Calculations on ordered InSe0.5S0.5 (No. 156) (at p = 4.5 GPa) with PBE+D3(BJ) yield a lattice parameter along the a axis of 3.844 Å, a cell parameter along the c axis of 15.53 Å, a ρ_calc of 5.694 g/cm3 and an average nearest-neighbour interatomic distance of 2.554 Å.

With PBE+U, we obtain for Rb2K4Cr2O7 (No. 14) a largest local spin magnetic moment μ_spin of 1.940 μ_B.

Calculations on In3Ga2Al2As7 (R3m) (-0.5% biaxial strain in the (0001) plane) with PBEsol yield an energy relative to the unstrained structure of 0.563 meV atom⁻¹ and a mean biaxial stress (tension positive) of -0.678 GPa.

With PBEsol, we obtain for TiW4 (R-3m) a formation energy of -0.1 eV per atom.

As measured, unstrained WS2 (P63/mmc) has a band gap of 1.35 eV (indirect). Calculations on WS2 (No. 14) (ε_[001] = -1%, uniaxial) with GFN1-xTB (tight binding) yield a calculated VBM–CBM gap of 0.0 eV.

With LDA, we obtain for Pb2ZrHfO6 (No. 123) an average volume per atom of 14 Å³ per atom.

With PBEsol, we obtain for HfWO5 (Pmc21) a calculated minimum direct energy gap of 0.728 eV.

Calculations on GeSi2O6 (No. 5) (ε_[001] = -1%, uniaxial) with PET-OMat-S (machine-learned potential) yield an energy relative to the unstrained structure of 0.365 meV atom⁻¹ and a tension-positive uniaxial stress of -0.859 GPa.

With PBEsol, we obtain for MoGaAs (No. 107) a calculated VBM–CBM gap of 0.0 eV.

With LDA, we obtain for ZrHf3Si8 (C222) a density of states within about 0.4 eV of the Fermi energy of 0.320 states/eV per atom.

With PET-OMat-S (machine-learned potential), we obtain for AuCu3Sn4 (No. 51) a formation energy of -0.1 eV per atom.

Calculations on Al2NP (No. 160) (+1.2% biaxial strain parallel to (0001)) with PBEsol yield a strain perpendicular to the (0001) plane of -0.648 %.

With PBEsol, we obtain for BaCd2Sb2 (No. 164) (remark: doubtful) a density of states within about 0.2 eV of the Fermi energy of 0.035 states/eV per atom.

Calculations on Fe2O3 (No. 167) (-3% biaxial strain parallel to (0001)) with MACE-MPA-0 (machine-learned potential) yield an energy relative to the unstrained structure of 18.04 meV atom⁻¹ and a mean biaxial stress (tension positive) of -8.785 GPa.

Calculations on ordered AlP0.5As0.5 (No. 166) with MACE-MPA-0 (machine-learned potential) yield an average volume per atom of 17 Å³ per atom.

Experiment gives ScN (Fm-3m) a bulk modulus of 221 GPa (powder, synchrotron XRD in a diamond anvil cell to 53.9 GPa). With PET-OMat-S (machine-learned potential), we obtain for rock-salt ScN (No. 225) a bulk modulus K of 196 GPa.